DFT results

Cd3SeTe2 [Imm2] by GGA-PBE => calculated widest gap in the density of states around EF 0.414 eV, calculated HOMO-LUMO energy gap ΔEHL 0.414 eV
W4PS5Se2 [Cm], middle pair by PBE+D3(BJ) => calculated widest gap in the density of states around EF 0.448 eV, calculated HOMO-LUMO energy gap ΔEHL 0.000 eV
Mg2Zn3O5 [R3m], neutral O vacancy (site 5 of 5), 30-atom cell by GGA-PBE => calculated widest gap in the density of states around EF 0.915 eV, calculated HOMO-LUMO energy gap ΔEHL 0.915 eV [measured: Zn0.6Mg0.4O (alloy, wurtzite, P63mc): optical gap = 4.35 eV (film, 298 K, direct-gap plot, excitonic edge, barrier layer, optical transmittance)]
rutile titanium dioxide, Ti-site vanadium, 1 in 8 by GGA-PBEsol => calculated widest gap in the density of states around EF 1.185 eV, calculated HOMO-LUMO energy gap ΔEHL 0.016 eV [measured: undoped TiO2 (rutile, P42/mnm): band gap = 3.0 eV (direct)]
AgGaTe2 [I-42d], Al substituting for Ga, 1 in 8 by HSE06@PBE => calculated widest gap in the density of states around EF 1.160 eV, calculated HOMO-LUMO energy gap ΔEHL 1.160 eV [measured: undoped AgGaTe2 (chalcopyrite, I-42d): band gap = 1.31 eV (300 K, direct)]
Al8P3As2Sb3 [P3m1] by HSEsol => calculated widest gap in the density of states around EF 0.722 eV, calculated HOMO-LUMO energy gap ΔEHL 0.722 eV
delafossite copper indium oxide [R-3m], neutral In vacancy (V(In)), 28-atom cell by GGA-PBEsol => calculated widest gap in the density of states around EF 0.969 eV, calculated HOMO-LUMO energy gap ΔEHL 0.000 eV
trigonal selenium by PBE+D3(BJ) => calculated widest gap in the density of states around EF 1.091 eV, calculated HOMO-LUMO energy gap ΔEHL 1.091 eV [measured: band gap = 1.77 eV (hexagonal)]
scheelite hafnium germanate, O-site N (N(O)), 1 in 16 by HSE06@PBE => calculated widest gap in the density of states around EF 2.854 eV, calculated HOMO-LUMO energy gap ΔEHL 2.633 eV, total magnetic moment per cell 1 Bohr magnetons, largest atomic spin magnetic moment 0.273 Bohr magnetons
WMoSSe3 [Cm], neutral W antisite on the Mo site (W(Mo)) (next to 3 S and 3 Se), 24-atom cell by GGA-PBE => calculated widest gap in the density of states around EF 0.840 eV, calculated HOMO-LUMO energy gap ΔEHL 0.840 eV
KPd2O3 [R-3m] by r²SCAN => calculated widest gap in the density of states around EF 0.643 eV, calculated HOMO-LUMO energy gap ΔEHL 0.643 eV
m-zirconia, neutral O vacancy (V(O)) (4-fold site), 24-atom cell by GGA-PBE => calculated widest gap in the density of states around EF 2.233 eV, calculated HOMO-LUMO energy gap ΔEHL 1.037 eV [measured: undoped ZrO2 (P21/c): band gap = 5.5 eV]